{"compound": "Ca1 F4 Zn1", "space_group": "C2/c", "system": "neutral Cu interstitial (Cu_i), relative to the pure elements, supercell of 24 atoms", "method": "r2SCAN meta-GGA", "ΔEf [eV]": 4.42}
{"compound": "ordered Hf0.5Zr0.25Ti0.25N", "space_group": "P2/m", "system": "W incorporated on the Ti sublattice (W_Ti), substituted fraction x = 1/4", "method": "DFT (PBEsol)", "remark": "doubtful: it includes the strain energy of another functional's geometry", "substitutional energy [eV]": 3.40}
{"compound": "tetragonal PbTiO3", "space_group": "P4mm", "system": "N substituting for O (1-fold site), under +0.5% of biaxial strain in the (001) plane, 8.33% N", "method": "DFT (PBE)", "lattice parameter along the a axis [angstrom]": 3.861, "c [angstrom]": 4.670, "mean separation between the doped site and its nearest neighbour (NN) [angstrom]": 1.827, "volume change per atom [%]": -1.114}
{"compound": "Mo1 Se1 Te1", "space_group": "P-3m1", "system": "ultrathin sheet, 2 ML", "method": "HSE06@PBE", "ionization potential (IP) [eV]": 5.50}
{"compound": "Ge2 O6 Sn1", "space_group": "C2", "system": "neutral Ge interstitial (Ge_i), supercell of 36 atoms", "method": "r2SCAN meta-GGA", "calculated widest band gap in the vicinity of the Fermi level [eV]": 2.185, "calculated energy of the lowest unoccupied state relative to the highest occupied state [eV]": 2.185}
{"compound": "CrPI", "space_group": "R3m", "system": "sheet, 4 layers", "method": "rev-vdW-DF2", "average nearest-neighbor distance ⟨dNN⟩ [angstrom]": 2.502, "thickness between the outermost atoms [angstrom]": 21.57, "average spacing between adjacent layers [angstrom]": 6.163}
{"compound": "ZrN", "space_group": "Immm", "experiment": "ZrN (Fm-3m): density = 7.32 g/cm³ (theoretical density)", "method": "DFT (PBE)", "lattice parameter along the a axis [angstrom]": 3.249, "lattice parameter b [angstrom]": 3.251, "c [angstrom]": 4.595, "mass density [g/cm^3]": 7.200, "average nearest-neighbor distance ⟨dNN⟩ [angstrom]": 2.297, "average distance between N and its 6 nearest neighbours [angstrom]": 2.298}
{"compound": "W2C", "space_group": "Pbcn", "method": "PET-OMat-S (machine-learned potential)", "atomic volume [Å^3/atom]": 12.7}
{"compound": "ZnSe2O5", "space_group": "Pbcn", "system": "Cl substituting for O (site 1 of 3), 1 in 20", "method": "revPBE+D3(BJ)", "remark": "doubtful: it includes the strain energy of another functional's geometry", "substitutional energy [eV]": 1.72}
{"compound": "Au5 Cu1 Sn6", "space_group": "P-3m1", "method": "DFT (PBEsol)", "E_f [eV/atom]": -0.20}
{"compound": "ordered NaTa0.5Nb0.5O3", "space_group": "R3", "method": "revPBE", "atomic volume [Å^3/atom]": 12.6}
{"compound": "La2NiPd3Zn3Ge3", "space_group": "P3m1", "method": "r2SCAN meta-GGA", "remark": "doubtful: it includes the strain energy of another functional's geometry", "energy of mixing ΔE_mix (reference states: La2Pd4Zn3Ge3 and La2Ni4Zn3Ge3, both in space group P6/mmm) [meV per atom]": 10.32}
{"compound": "Ruddlesden-Popper Sr2MnO4", "system": "neutral Mn vacancy defect (v_Mn), supercell of 28 atoms", "method": "TPSS", "remark": "doubtful", "total spin moment ms of the cell [μ_B]": 0.445, "largest local magnetic moment (spin contribution) [μ_B]": 2.363}
{"compound": "brucite (MgH2O2)", "system": "ultrathin sheet, 3 ML", "method": "PBEsol+D3", "ionization potential (IP) [eV]": 4.41}
{"compound": "SiC7", "space_group": "P-43m", "method": "GFN1-xTB (tight binding)", "atomic volume [Å^3/atom]": 7.0}
{"compound": "HfThSi2O8", "space_group": "I-4m2", "method": "HSE06 hybrid DFT", "calculated VBM–CBM gap [eV]": 6.47}
{"compound": "wurtzite CdTe", "space_group": "P63mc", "system": "(11-20) surface, 9.3 Å film", "experiment": "CdTe (P63mc): band gap = 1.47 eV (film, UV-Vis absorption)", "method": "RPBE+D3", "calculated VBM–CBM gap [eV]": 1.67}
{"compound": "carbon(10-11) slab", "space_group": "R-3", "system": "10.2 Å slab, dangling bonds saturated with H", "method": "HSE06@PBE", "ionization potential (IP) [eV]": 4.65}
{"compound": "ordered PbSe0.5Te0.5", "space_group": "R-3m", "method": "DFT (PBEsol)", "atomic volume [Å^3/atom]": 30.7}
{"compound": "ordered W0.5Mo0.5Se2", "space_group": "Pmma", "system": "ultrathin sheet, 1 layer thick", "method": "DFT-LDA", "remark": "doubtful: it includes the strain energy of another functional's geometry", "E_f [eV/atom]": -0.54}
{"compound": "Co5 Pd2", "space_group": "C2/m", "method": "DFT-LDA", "magnetization M [μ_B/atom]": 1.28}
{"compound": "Co2 Mo1 Si2 V1(100) slab", "space_group": "Pmn21", "system": "film 3.5 angstroms in thickness", "method": "DFT-LDA", "N(E) within ~0.2 eV of EF [states/eV per atom]": 1.220}
{"compound": "ZnSiPAs", "space_group": "R3m", "system": "In substituting for Zn, 1 in 7", "method": "rev-vdW-DF2", "N(E) within ~0.4 eV of EF [states/eV per atom]": 0.268}
{"compound": "beta-Si3N4", "space_group": "P63/m", "system": "(0001) surface, 7.3 Å film", "method": "PBE+D3", "ionization potential (IP) [eV]": 5.77}